Calculated properties

[vdW-DF] Ge2SSe [Pmc21], sheet, 2 layers (remark: doubtful): ionization potential (IP) = 4.66 eV; vs measured: Ge2SSe (alloy, Pnma): ionisation energy 5.6 eV (XPS)
[optB88-vdW] ordered Al0.5Ga0.5As (0 1 0) surface [Cm], 17.9 Å slab: ionization potential (IP) = 5.17 eV
[DFT (LDA)] rhombohedral bismuth selenide [R-3m], free-standing 2D crystal, 1L: ionization potential (IP) = 5.96 eV
[DFT-r2SCAN] wurtzite magnesium telluride (11-20) surface [P6_3mc], 20.5 Å slab: ionization potential (IP) = 6.20 eV
[DFT-PBEsol] wurtzite BP [P63mc], (11-20) surface, 14.4 Å film: ionization potential (IP) = 5.23 eV
[rev-vdW-DF2] 3R-molybdenum diselenide, free-standing 2D crystal, 2-layer slab: ionization potential (IP) = 5.32 eV
[DFT-PBE] TaNbO5 (0 1 0) surface [P2_1/m], 3.8 Å slab: ionization potential (IP) = 6.74 eV
[rev-vdW-DF2] 2H-WS2 [P63/mmc], sheet, 2 layers: ionization potential (IP) = 5.55 eV; vs measured: WS2 (R3m): ionisation energy 5.74 eV (film, 1 layer)
[PBE0@PBE] InSbTe3, free-standing 2D crystal (remark: doubtful): ionization potential (IP) = 5.66 eV
[DFT-r2SCAN] ordered In0.5Ga0.5Sb (1 0 0) surface [Pmn2_1], 8.9 Å slab: ionization potential (IP) = 4.78 eV
[DFT-r2SCAN] BAlN2 [Pmn21], (010) surface, 20.2 Å film: ionization potential (IP) = 4.80 eV
[DFT-PBEsol] Ga2AlP2Sb (1 0 0) surface [I-4m2], 8.1 Å slab: ionization potential (IP) = 4.78 eV
[PBE+D3(BJ)] ordered CuAl0.5Ga0.5O2 (11-20) surface [P-3m1], 4.4 Å slab: ionization potential (IP) = 4.84 eV
[DFT-PBEsol] TlAlPAs [P3m1], (11-20) surface, 6.2 Å film: ionization potential (IP) = 5.25 eV
[DFT-r2SCAN] tantalum pentoxide (0 1 0) surface [Pmmn], 6.6 Å slab: ionization potential (IP) = 5.91 eV
[HSE06@PBE] Mg3SSeTe (11-20) surface [P3m1], 10.6 Å slab: ionization potential (IP) = 6.03 eV
[DFT-PBEsol] β-Si3N4 [P63/m], (0001) surface, 5.9 Å film: ionization potential (IP) = 6.21 eV
[DFT-PBE] Sc2BiO4Br (1 0 1) surface [P4/mmm], 3.6 Å slab: ionization potential (IP) = 5.70 eV
[PBEsol+D3] zinc-blende InP [F-43m], (110) surface, 8.4 Å film: ionization potential (IP) = 5.20 eV; vs measured: ionisation energy 5.69 eV (zincblende, (110) face, 300 K, photoemission)
[PBE0+D3(BJ)] ordered Hf0.5Zr0.5S2 [P2/m], free-standing 2D crystal, 1L: ionization potential (IP) = 7.35 eV
[DFT-HSE06] ordered AlP0.75As0.25 (0 1 0) surface [Cm], 9.8 Å slab: ionization potential (IP) = 6.09 eV
[WC] ordered AlAs0.5Sb0.5 (11-20) surface [R3m], 4.2 Å slab: ionization potential (IP) = 5.37 eV
[DFT-HSE06] Hf3SnSe2S6, Se_S⁰ (next to 2 Hf and 1 Sn) in a sheet, cell size N_atoms = 36: ionization potential (IP) = 6.84 eV
[DFT (LDA)] ordered GaSe0.5S0.5 (1 0 0) surface [Pmn2_1], 5.6 Å slab: ionization potential (IP) = 5.53 eV
[DFT-PBEsol] ordered PbS0.5Se0.5 (11-20) surface [P3m1], 5.0 Å slab: ionization potential (IP) = 4.52 eV
[DFT (LDA)] ordered Sb2Se1.5Te1.5 (0 1 0) surface [C2/m], 4.1 Å slab: ionization potential (IP) = 4.98 eV
[DFT-r2SCAN] palladium thiophosphate [P-3m1], free-standing 2D crystal, 2-layer slab: ionization potential (IP) = 6.56 eV
[DFT (LDA)] alumina, film with its surfaces parallel to the (0001) planes, ca. 13 Å thick: ionization potential (IP) = 6.89 eV
[PBE+D3(BJ)] KAgTe (1 0 0) surface [P4/nmm], 14.2 Å slab: ionization potential (IP) = 3.25 eV
[PBE+D3(BJ)] Hf2ZrSe6 [C2/m], free-standing 2D crystal, 1L: ionization potential (IP) = 5.47 eV
[DFT-PBEsol] wurtzite Si0.5Ge0.5 (11-20) surface [P6_3mc], slab thickness 7.9 Å, H-passivated: ionization potential (IP) = 4.77 eV
[PBE+D3] ordered Ge0.5SiSn0.5C (11-20) surface [P3m1], 3.5 Å slab: ionization potential (IP) = 4.51 eV